Calculations on MnFeZn4 (space group P4/mmm) with PBEsol (remark: without LO-TO splitting) yield an ω$_{max}$(Γ) of 253 1/cm.

Calculations on orthorhombic Zn$_6$Cu$_2$Ag$_2$LuLa (space group Imm2, No. 44) (-1.6% biaxial strain parallel to (010)) with SevenNet-l3i5 (machine-learned potential) (remark: without LO-TO splitting) yield an ω$_{max}$(Γ) of 241 1/cm.

Calculations on orthorhombic Sc$_2$S$_2$Se (space group Immm, No. 71) with PET-MAD-S 1.6 (machine-learned potential) (remark: without LO-TO splitting) yield an ω$_{max}$(Γ) of 320 1/cm.

Calculations on tetragonal PtRh$_2$Ti$_3$ (space group P4/mmm, No. 123) with PBEsol (remark: without LO-TO splitting) yield an ω$_{max}$(Γ) of 284 1/cm.

With PET-MAD-S 1.6 (machine-learned potential), we obtain for ordered CsAsTe₀.₅S₀.₅Se₂ (space group P1, No. 1) (remark: without LO-TO splitting) an ω$_{max}$(Γ) of 282 1/cm.

Calculations on rhombohedral TiYP$_2$ (space group R$\bar{3}$m, No. 166) with PBEsol (remark: without LO-TO splitting) yield an ω$_{max}$(Γ) of 354 1/cm.

With PBEsol, we obtain for monoclinic PtLi$_2$K$_2$O$_4$ (space group C2/m, No. 12) (uniaxially strained by -0.5% along [001]) (remark: without LO-TO splitting) an ω$_{max}$(Γ) of 707 1/cm.

Calculations on AlB2-type CaSi2 (space group P6/mmm) (at 2.5 GPa) with PBEsol (remark: without LO-TO splitting) yield an ω$_{max}$(Γ) of 446 1/cm. As measured, CaSi2 (layered Zintl phase, R-3m) at ambient pressure has a highest zone-centre phonon of 415 cm⁻¹ (powder, Raman spectroscopy).

Calculations on tetragonal VRb$_2$CsO$_4$ (space group I$\bar{4}$2m, No. 121) (P = 2.5 GPa) with PBEsol (remark: without LO-TO splitting) yield an ω$_{max}$(Γ) of 826 1/cm.

With HISS, we obtain for HfS2 (space group Pnma) (remark: without LO-TO splitting) an ω$_{max}$(Γ) of 380 1/cm. In the lab, HfS2 (1T, P-3m1) shows a highest zone-centre phonon of 337.4 cm⁻¹ (single crystal, 300 K, Raman scattering).

With HSE06, we obtain for monoclinic Na$_2$TeBr$_3$Cl$_3$ (space group Cm, No. 8) (remark: without LO-TO splitting) an ω$_{max}$(Γ) of 272 1/cm.

Calculations on tetragonal B$_3$N$_2$P (space group I$\bar{4}$m2, No. 119) (P = 9 GPa) with PET-MAD-S 1.6 (machine-learned potential) (remark: without LO-TO splitting) yield an ω$_{max}$(Γ) of 1083 1/cm.

With PBEsol, we obtain for ScInOSe2 (space group P4/nmm) (remark: without LO-TO splitting) an ω$_{max}$(Γ) of 564 1/cm.

With MACE-MPA-0 (machine-learned potential), we obtain for orthorhombic TaNb$_3$AsBi$_3$ (space group Pmm2, No. 25) (uniaxially strained by -1.2% along [010]) (remark: without LO-TO splitting) an ω$_{max}$(Γ) of 201 1/cm.

Calculations on rhombohedral Cu$_2$MgBa (space group R$\bar{3}$m, No. 166) (lattice parameters set to BaMgAu$_2$ values) with PBEsol (remark: without LO-TO splitting) yield an ω$_{max}$(Γ) of 238 1/cm.

With r²SCAN, we obtain for rhombohedral Pb$_3$Cd$_2$S$_2$Te$_3$ (space group R3m, No. 160) (remark: without LO-TO splitting) an ω$_{max}$(Γ) of 256 1/cm.

With HSE06, we obtain for cubic GaPt$_4$Ba (space group F$\bar{4}$3m, No. 216) (remark: without LO-TO splitting) an ω$_{max}$(Γ) of 207 1/cm.

Calculations on orthorhombic SnCaBaO$_4$ (space group Cmcm, No. 63) (lattice parameters set to BaSrSnO$_4$ values) with r²SCAN (remark: without LO-TO splitting) yield an ω$_{max}$(Γ) of 749 1/cm.

With r²SCAN+D3(BJ), we obtain for InGaSeTe (space group P3m1) (-0.5% biaxial strain in the (0001) plane) (remark: without LO-TO splitting) an ω$_{max}$(Γ) of 259 1/cm.

With PBEsol, we obtain for orthorhombic NiYB$_2$ (space group Amm2, No. 38) (remark: without LO-TO splitting) an ω$_{max}$(Γ) of 1010 1/cm.

With GFN1-xTB (tight binding), we obtain for trigonal AlGa$_3$As$_4$ (space group P3m1, No. 156) (remark: without LO-TO splitting) an ω$_{max}$(Γ) of 328 1/cm.

With r²SCAN, we obtain for tetragonal La$_2$Mg$_3$Ba (space group P4/mmm, No. 123) (remark: without LO-TO splitting) an ω$_{max}$(Γ) of 199 1/cm.

Calculations on Hf5Au (space group P4/mmm) with HSE06 (remark: without LO-TO splitting) yield an ω$_{max}$(Γ) of 149 1/cm.

Calculations on triclinic InScTeS$_5$ (space group P1, No. 1) with PET-MAD-S 1.6 (machine-learned potential) (remark: without LO-TO splitting) yield an ω$_{max}$(Γ) of 377 1/cm.